| Compound | Symmetry | System | Theory | Formation energy [eV per atom] | expt. |
|---|---|---|---|---|---|
| hexagonal Zr₂Hf₃Sc | P6mm, No. 183 | - | r2SCAN meta-GGA | 0.01 | - |
| Ti4GeN3 | P63/mmc | - | DFT (PBEsol) | -1.64 | - |
| rhombohedral Ag₄BaGe₂ | R3̄m, No. 166 | - | r2SCAN meta-GGA | -0.17 | - |
| orthorhombic Cu₃Ni₃Ti₂ | Pmm2, No. 25 | - | r2SCAN meta-GGA | -0.26 | - |
| monoclinic Zn₃SbBr₃ | Pm, No. 6 | - | rev-vdW-DF2 | -0.53 | - |
| tetragonal AlMg₂CuSe₄ | I4̄, No. 82 | - | HSE06 hybrid DFT | -1.10 | - |
| tetragonal InLiO₂ | I4₁/amd, No. 141 | - | HSE06 hybrid DFT | -1.77 | - |
| NaTaO3 | C2/m | - | r2SCAN+U | -2.93 | NaTaO3 (orthorhombic perovskite, Pnma): formation enthalpy = -1378 kJ/mol (powder, 298 K, oxide melt solution calorimetry with thermochemical cycle) |
| tetragonal Rh₂TaMg | I4/mmm, No. 139 | - | r2SCAN meta-GGA | -0.62 | - |
| orthorhombic Ti₂PbCaO₆ | Pmc2₁, No. 26 | - | HSE06 hybrid DFT | -2.80 | - |
| TiV3 | Fm-3m | - | r2SCAN meta-GGA | 0.01 | - |
| antiperovskite Ti3InC | Pm-3m | - | r2SCAN meta-GGA | -0.65 | - |
| tetragonal Ga₃CuP₂Se₂ | P4̄m2, No. 115 | - | r2SCAN+rVV10 | -0.53 | - |
| orthorhombic GaBa₃N | Imma, No. 74 | no spin | rev-vdW-DF2 | -0.42 | - |
| orthorhombic GaCu₃K₂Se₄ | C222, No. 21 | - | r2SCAN+rVV10 | -0.73 | - |
| triclinic Sn₄TiO₁₀ | P1̄, No. 2 | - | r2SCAN+rVV10 | -2.22 | - |
| monoclinic BaBS₃ | P2₁/c, No. 14 | - | r2SCAN meta-GGA | -1.29 | - |
| trigonal Al₂ScGe₂ | P3̄m1, No. 164 | - | r2SCAN meta-GGA | -0.38 | - |
| rhombohedral Au₆PtBa₁₂ | R3̄, No. 148 | - | r2SCAN meta-GGA | -0.62 | - |
| Cu2WSe4 | I-42m | - | r2SCAN+rVV10 | -0.36 | - |
| orthorhombic Rh₄NiCa₂B₄ | Fmmm, No. 69 | - | r2SCAN meta-GGA | -0.64 | - |
| orthorhombic Y₅Ge₂Te₂ | Cmce, No. 64 | - | r2SCAN+rVV10 | -1.23 | - |
| anorpiment (As₂S₃) | - | - | r2SCAN+rVV10 | -0.17 | As2S3 (orpiment, P21/c): formation enthalpy = -83 kJ/mol (single crystal, 298 K) |
| Mg2OTe | Pmmn | - | HSE06 hybrid DFT | -1.78 | - |